wurtzite BN
functional: DFT (PBEsol)
lowest optical-branch frequency at the BZ center (negative for an imaginary mode): 469.5 cm^-1
average high-frequency dielectric constant: 4.577
direction-averaged n(0): 2.139
birefringence (n_e − n_o): 0.037
measured: BN (cubic (zincblende), F-43m): refractive index = 2.117 (at 589 nm, 300 K); BN (cubic, F-43m): electronic permittivity = 4.5 (300 K); BN (hexagonal layered (hBN), P63/mmc): size of the birefringence = 0.9 (single crystal, at 250 nm, optically negative, imaging spectroscopic ellipsometry)

Y2ScAlN4 in P2/m
functional: DFT (PBEsol)
lowest optical-branch frequency at the BZ center (negative for an imaginary mode): 49.14 cm^-1

TaN in P63/mmc, biaxially strained by -1.5% in the (0001) plane
functional: optB88-vdW
lowest optical-branch frequency at the BZ center (negative for an imaginary mode): 147.4 cm^-1

Ti in P6/mmm, -0.5% uniaxial strain along [11-20]
functional: spline MEAM (force field)
lowest optical-branch frequency at the BZ center (negative for an imaginary mode): 132.7 cm^-1